As4Ba3In2 [#12] by r²SCAN (remark: without LO-TO splitting) -> top zone-centre optical mode 201 cm-1
Mo4TaW [#65], biaxial ε∥ = -2%, (010) plane by r²SCAN (remark: without LO-TO splitting) -> top zone-centre optical mode 286 cm-1
BeTe [F-43m], +2.25% shear strain between [110] and [001] by r²SCAN (remark: without LO-TO splitting) -> top zone-centre optical mode 464 cm-1 [observed: BeTe (F-43m): highest zone-centre phonon = 461 cm⁻¹ (film, Raman scattering)]
Br (bromine) [#14] by LDA (remark: without LO-TO splitting) -> top zone-centre optical mode 238 cm-1 [observed: Br (Cmce): highest zone-centre phonon = 301 cm⁻¹ (Raman spectroscopy)]
Sn3Pb2Si3 [Amm2], at 1 GPa by MACE-MPA-0 (machine-learned potential) (remark: without LO-TO splitting) -> top zone-centre optical mode 328 cm-1
Cs3Ag2Br [P4/mmm], on the lattice of Cs3Ag2I by rev-vdW-DF2 (remark: without LO-TO splitting) -> top zone-centre optical mode 77 cm-1
NbV4 [#166] by GGA-PBEsol (remark: without LO-TO splitting) -> top zone-centre optical mode 235 cm-1
CoRhZr2 [#123] by r²SCAN (remark: without LO-TO splitting) -> top zone-centre optical mode 240 cm-1
Br6MgRbSc [#149] by MACE-MPA-0 (machine-learned potential) (remark: without LO-TO splitting) -> top zone-centre optical mode 283 cm-1
CaCu2 [#74] by r²SCAN (remark: without LO-TO splitting) -> top zone-centre optical mode 216 cm-1
NOs2 [#194] by HSEsol (remark: without LO-TO splitting) -> top zone-centre optical mode 493 cm-1
AsCoLa [#109], in the LaRhAs lattice by SevenNet-l3i5 (machine-learned potential) (remark: without LO-TO splitting) -> top zone-centre optical mode 173 cm-1
AsCuRb5Sb [#160] by PET-MAD-S 1.6 (machine-learned potential) (remark: without LO-TO splitting) -> top zone-centre optical mode 253 cm-1
BeCd3Se4 [#121], in the BeZn3Se4 lattice by PET-MAD-S 1.6 (machine-learned potential) (remark: without LO-TO splitting) -> top zone-centre optical mode 607 cm-1
Hf4N [#221], under uniaxial strain of -1.5% in the [001] direction by HSE (remark: without LO-TO splitting) -> top zone-centre optical mode 511 cm-1
ordered CdS0.5Se0.5 [#26] by GGA-PBEsol (remark: without LO-TO splitting) -> top zone-centre optical mode 274 cm-1
CuZn2 [#129], biaxial ε∥ = -1.2%, (001) plane by HISS (remark: without LO-TO splitting) -> top zone-centre optical mode 210 cm-1
CaS4SeZn4 [#160] by PET-OMAD-S+D3(BJ) (machine-learned potential) (remark: without LO-TO splitting) -> top zone-centre optical mode 392 cm-1
BaNi2Si [Pmmn] by HSE (remark: without LO-TO splitting) -> top zone-centre optical mode 368 cm-1
Nb3Pt2V3 [#155] by SevenNet-0 (machine-learned potential) (remark: without LO-TO splitting) -> top zone-centre optical mode 178 cm-1
Ge3Si7 [R3m], +0.75% biaxial strain in the (0001) plane by r²SCAN (remark: without LO-TO splitting) -> top zone-centre optical mode 498 cm-1 [observed: Ge3Si7 (alloy, Fd-3m): highest zone-centre phonon = 499 cm⁻¹ (film, Raman)]
tetradymite Bi2STe2 by LDA (remark: without LO-TO splitting) -> top zone-centre optical mode 198 cm-1
Cu4InNb [#216] by MACE-MPA-0 (machine-learned potential) (remark: without LO-TO splitting) -> top zone-centre optical mode 291 cm-1
V4WZr [#216], 9 GPa by HISS (remark: without LO-TO splitting) -> top zone-centre optical mode 333 cm-1
FGeLaN2 [#63] by r²SCAN (remark: without LO-TO splitting) -> top zone-centre optical mode 978 cm-1
stannite copper zinc germanium selenide, under uniaxial strain of -1.2% in the [100] direction by LDA (remark: without LO-TO splitting) -> top zone-centre optical mode 267 cm-1
MgMoTi2 [#123] by N12 (remark: doubtful: the result may have an error that comes from the set-up or the analysis; without LO-TO splitting) -> top zone-centre optical mode 359 cm-1
ordered Na0.8Li0.2I [#166] by GGA-PBEsol (remark: without LO-TO splitting) -> top zone-centre optical mode 253 cm-1
IrKTe2 [#194] by MACE-MPA-0+D3(BJ) (machine-learned potential) (remark: without LO-TO splitting) -> top zone-centre optical mode 181 cm-1
cubic perovskite RbZnF3 [Pm-3m] by r²SCAN (remark: without LO-TO splitting) -> top zone-centre optical mode 375 cm-1
AlCl6Cs2Li [#225] by r²SCAN (remark: without LO-TO splitting) -> top zone-centre optical mode 329 cm-1
La2Al2Se [R-3m] by GGA-PBEsol (remark: without LO-TO splitting) -> top zone-centre optical mode 405 cm-1